DFT results

| crystal | symmetry | system | functional | remark | result | observed |
|---|---|---|---|---|---|---|
| trigonal PtCo5Pd2 | P3m1 | - | r²SCAN | - | net magnetization 1.24 μ_B/atom | - |
| GaSb | - | biaxially strained by +2.4% in the (110) plane | MACE-MPA-0+D3(BJ) (machine-learned potential) | - | lowest Γ-point phonon frequency excluding acoustic modes (imaginary reported as negative) 197.8 1/cm | - |
| trigonal Zr4Ge3Sn | P3m1 | - | PBEsol | - | crystallographic density D_x 6.825 g/cc; nearest-neighbor distance averaged over all atoms 2.694 Å; cell length a 3.565 Å; lattice constant c 15.51 Å; Zr-site bond length averaged over the 4 nearest neighbours 2.904 Å | - |
| trigonal ScInYN3 | P-3m1 | - | MACE-MPA-0+D3(BJ) (machine-learned potential) | - | V/N 12.8 Å³ per atom | - |
| hexagonal HfCd2 | P6_3/mmc | biaxially strained by +2% in the (0001) plane | LAK | - | N(E) within ~0.4 eV of E_F 0.869 states/eV per atom | - |
| VHf2NbO8 | I-4 | - | PET-OMat-S (machine-learned potential) | - | V/N 11.0 Å³ per atom | - |
| orthorhombic InGaAs2 | Fdd2 | - | LDA | - | configurational energy (Pmn21 ordering taken as zero) -6.318 meV atom⁻¹ | - |
| trigonal Co2AlPb2 | P-3m1 | +2% equibiaxial strain in (0001), other strain components zero | EAM (force field) | - | E(ε) − E(0) 7.556 meV atom⁻¹; average in-plane stress (tensile positive) 2.666 GPa | - |
| hexagonal WMoSe4 | P-6m2 | - | GW (G0W0 from PBE) | doubtful | calculated smallest valence-to-conduction band gap at the same k-point 1.780 eV | WMoSe4 (alloy, P63/mmc): smallest direct gap 1.6 eV (80 K, reflectance) |
| orthorhombic NbTi3O8 | Immm | - | PBEsol | - | V/N 10.7 Å³ per atom | - |
| Sc2Ge2Te5 | P-3m1 | - | PBE | - | calculated VBM–CBM gap 0.63 eV | - |
| M-YTaO4 | - | - | RPBE | - | V/N 12.9 Å³ per atom | YTaO4 (P2/c): volume 12.21 Å³/atom (diffraction) |
| tetragonal Cd2SSe | P-4m2 | - | HSE06 | - | calculated smallest valence-to-conduction band gap at the same k-point 1.750 eV | - |
| Ta3AlC2 MAX phase | - | uniaxially strained by -3% along [0001] | LDA | - | average strain perpendicular to the loading direction 0.852 % | - |
| orthorhombic Ba2SnTiO6 | Amm2 | with the lattice vectors of Pb2SnTiO6 | LAK | - | calculated smallest valence-to-conduction band gap at the same k-point 3.608 eV | - |
| hexagonal TaMoN2 | P-6 | uniaxially strained by +1% along [11-20] | PBE | - | V/N 11.3 Å³ per atom | - |
| hexagonal MoN | P6_3/mmc | - | PBE | - | N(E) within ~0.2 eV of E_F 0.397 states/eV per atom | - |
| DyPtBi | F-43m | +3.6% biaxial strain in the (001) plane | PBEsol | - | N(E) within ~0.2 eV of E_F 2.881 states/eV per atom; average band velocity magnitude at E_F 0.534 10⁵ m/s; spin polarisation of the electronic states near the Fermi level -92.68 %; largest single-site spin moment (m_max) 4.680 Bohr magnetons; E(ε) − E(0) 22.48 meV atom⁻¹; average in-plane stress (tensile positive) 4.938 GPa | - |
| orthorhombic Ba2ZrTiO6 | Pmm2 | +1% equibiaxial strain in (010), other strain components zero | PBE | - | nearest-neighbor distance averaged over all atoms 2.159 Å; minimum distance from Ti to its nearest neighbors 1.809 Å; longest Ti bond length in the first coordination shell 2.099 Å | - |
| monoclinic Ti5MoIr6 | Pm | +1.5% equibiaxial strain in (010), other strain components zero | PET-OMAD-S (machine-learned potential) | - | E(ε) − E(0) 9.922 meV atom⁻¹; average in-plane stress (tensile positive) 6.976 GPa | - |
| monoclinic In3Ga3NAs5 | Pm | uniaxially strained by -1.6% along [001] | PET-OMat-S (machine-learned potential) | - | V/N 23.8 Å³ per atom | - |
| cubic Heusler Mn3Ge | Fm-3m | - | PBE | doubtful | net magnetization 0.25 μ_B/atom | Mn3Ge (D0_22, I4/mmm): saturation moment per atom 0.23 μB (298 K, composition Mn3.4Ge) |
| tetragonal CrN | I4/mmm | biaxially strained by -1.2% in the (001) plane | PBEsol | - | N(E) within ~0.4 eV of E_F 0.653 states/eV per atom; largest single-site spin moment (m_max) 2.000 Bohr magnetons | unstrained CrN (orthorhombic antiferromagnetic, Pnma): ordered moment 2.36 μB (for Cr, neutron diffraction) |
| orthorhombic LuTaO4 | Imm2 | - | HSE06@PBE | - | calculated VBM–CBM gap 4.75 eV | - |
| trigonal LiTi3O6 | P-3m1 | - | PBE+D3(BJ) | - | V/N 10.7 Å³ per atom | - |
| rhombohedral Sr2HgB2O6 | R-3m | biaxially strained by -2% in the (0001) plane | LAK | doubtful | harmonic mean of the directional hole effective masses 1.269 m_0 | - |
| trigonal C7Si | P3m1 | - | PBEsol | - | formation enthalpy 0.35 eV atom⁻¹ | - |
| tetragonal TiRuIrAl | P4mm | - | PBEsol | - | G_VRH 102.4 GPa; Young's modulus (Voigt–Reuss–Hill average) 268.6 GPa; elastic tensor component C11 317.4 GPa; elastic tensor component C12 224.5 GPa; elastic tensor component C13 159.6 GPa; elastic tensor component C33 423.0 GPa | - |
| Ga4Al3PAs6 | R3m | at 6 GPa | SCAN | - | V/N 20.9 Å³ per atom | - |
| WC-type VN | P-6m2 | - | PBE | - | cell length a 2.742 Å; lattice constant c 2.648 Å; crystallographic density D_x 6.254 g/cc; nearest-neighbor distance averaged over all atoms 2.064 Å | VN (B1 rock-salt, Fm-3m): density 6.102 g/cm³ (calculated from X-ray lattice constant) |
| tetragonal YErV2O8 | I-4 | biaxially strained by -1.5% in the (001) plane | PBEsol | - | largest single-site spin moment (m_max) 2.873 Bohr magnetons; E(ε) − E(0) 4.950 meV atom⁻¹; average in-plane stress (tensile positive) -4.418 GPa | - |
| CdSeO4 | F-43m | at 1.5 GPa | PBEsol | - | CBM effective mass 0.35 m_0 | - |